Calculated properties

NaO8Pd6Y (Pm-3, #200)
functional: HSE06 with spin-orbit coupling
calculated electronic band gap: 0.39 eV

wurtzite indium monophosphide
functional: r2SCAN+rVV10
calculated electronic band gap: 1.13 eV
observed: InP (P63mc): band gap 1.42 eV (nanostructure, 300 K, photoluminescence)

BaSr2Br6 (P-31m)
functional: r2SCAN
calculated electronic band gap: 5.20 eV

Zn2In2O5 (R3m)
functional: GW (G0W0 from HSE06)
calculated electronic band gap: 3.21 eV
observed: Zn2In2O5 (phase not stated): band gap 2.8 eV (n-type conducting)

AlCdSbSe (R3m, #160)
functional: HSE06
calculated electronic band gap: 1.24 eV

MnPd (P4/mmm, #123)
functional: revTPSS
calculated electronic band gap: 0.00 eV

Li3O4W (P-1, #2)
functional: HSE06
calculated electronic band gap: 2.03 eV

B2Nb3 (P4/mbm, #127)
functional: r2SCAN
calculated electronic band gap: 0.00 eV
observed: band gap 0 eV (metallic, no gap)

S2Sc2Te (Immm, #71)
functional: HSE06
calculated electronic band gap: 1.61 eV

SbB3O6 (C2)
functional: HSE06
calculated electronic band gap: 5.25 eV

Cd2OS (I-42d, #122)
functional: HSE06
calculated electronic band gap: 1.32 eV

CdO3Zn2 (Cc, #9)
functional: HSE06
calculated electronic band gap: 1.73 eV

Li2CN2 (dilithium cyanamide) (I4/mmm, #139)
functional: an optimally tuned hybrid
calculated electronic band gap: 6.69 eV

RbAsO2 (Pbcm)
functional: HSE06
calculated electronic band gap: 5.13 eV

AlCrO6Sb (P-42_1m, #113)
functional: HSE06
calculated electronic band gap: 0.79 eV

HfS3Tl2 (P2_1/m, #11)
functional: HSE06
calculated electronic band gap: 1.52 eV

α-Zn2V2O7 (C2/c)
functional: HSE06
calculated electronic band gap: 4.04 eV

InScTe3 (Cmc2_1, #36)
functional: r2SCAN
calculated electronic band gap: 0.87 eV

AsCoSb (P2_1/c, #14)
functional: r2SCAN
calculated electronic band gap: 0.13 eV

In2Te3 (indium sesquitelluride) (Imm2, #44)
functional: HSE06
calculated electronic band gap: 0.93 eV
observed: In2Te3 (F-43m): band gap 1.0 eV (298 K)

Mg2O3Zn (P-3m1, #164)
functional: r2SCANh
calculated electronic band gap: 4.89 eV

AuI4In (I-4, #82)
functional: HSE06
calculated electronic band gap: 2.38 eV

CuMg3NaO12V3 (C2/c, #15)
functional: r2SCAN+U
calculated electronic band gap: 1.79 eV

Al2CO (aluminium monoxycarbide) (R-3m, #166)
functional: HSE06
calculated electronic band gap: 1.76 eV

As4S4 (arsenic monosulfide) (C2/c, #15)
functional: an optimally tuned hybrid with spin-orbit coupling
calculated electronic band gap: 2.82 eV
observed: As4S4 (realgar, P21/c): band gap 2.5 eV

BaNa2S2 (P-3m1, #164)
functional: HSE06
calculated electronic band gap: 4.06 eV

3C-carborundum (F-43m, #216)
functional: HSE06
calculated electronic band gap: 2.23 eV
observed: band gap 2.39 eV (3C)

Ba2MgTe3 (Pnma)
functional: HSE06
calculated electronic band gap: 2.29 eV

LuV2O6 (C2/m)
functional: HSE06
calculated electronic band gap: 2.41 eV

InRbTe2 (R-3m, #166)
functional: r2SCAN+rVV10
calculated electronic band gap: 0.71 eV

BiTe3Y (R3m, #160)
functional: HSE06
calculated electronic band gap: 1.41 eV

chalcopyrite silver gallium ditelluride
functional: HSEsol
calculated electronic band gap: 1.21 eV
observed: band gap 1.32 eV (chalcopyrite, 300 K)